crystal  space group  method  result  observed
triclinic AgMoO2(AsO4)  P-1  DFT (r2SCAN)  formation energy -1.5 eV atom⁻¹  -
monoclinic Y(SeO3)F  P21/m  hybrid DFT (HSE06)  static k value 7  -
SrPbAlNbO6  P42/mmc  at 0 K, the Pockels tensor  maximum r_ij^S 0.00 pm/V; maximum clamped EO figure of merit n³r/ε_r (ε_r in the field direction) 0.00 pm/V; maximum clamped electro-optic figure of merit n³r 0.0 pm/V  -
tetragonal Ti6Ru5Cu3  P4/mmm  DFT-PBE  spin polarization of the current (negative for minority spin) 0.0 %; middle plasma frequency divided by the lowest 1.4  -
Rb4Au3Cl  Im-3m  r²SCAN+rVV10 with independent particles and r²SCAN+rVV10's gap, where absorption reaches 1 per μm  threshold energy hν for an absorption coefficient of 1 per micron 1.42 eV  -
cubic ThS2  Fm-3m  r²SCAN, at 300 K with vibrations  equilibrium volume at 300 K (r2SCAN + phonons) 25.08 Å3/atom  ThS2 (Pnma): volume = 22.29 Å³/atom (diffraction)
CaMgCu  Pnma  r²SCAN+rVV10  solar-weighted absorptance of a planar surface 23 %; localized surface plasmon resonance quality factor −ε_1/ε_2 at 633 nm 1.67; optical reflectivity at a wavelength of 633 nm 80 %; light transmittance τ_v of a layer of thickness 10 nm under daylight illumination 38 %; absolute reflectance anisotropy between polarizations at 633 nm 2 points; mean imaginary relative permittivity ε″ due to interband transitions in the 800–2500 nm range 39.9  -
orthorhombic ZnAu2Br3Cl  Ima2  TASK  calculated TASK lowest direct band gap minus fundamental band gap 0.28 eV  -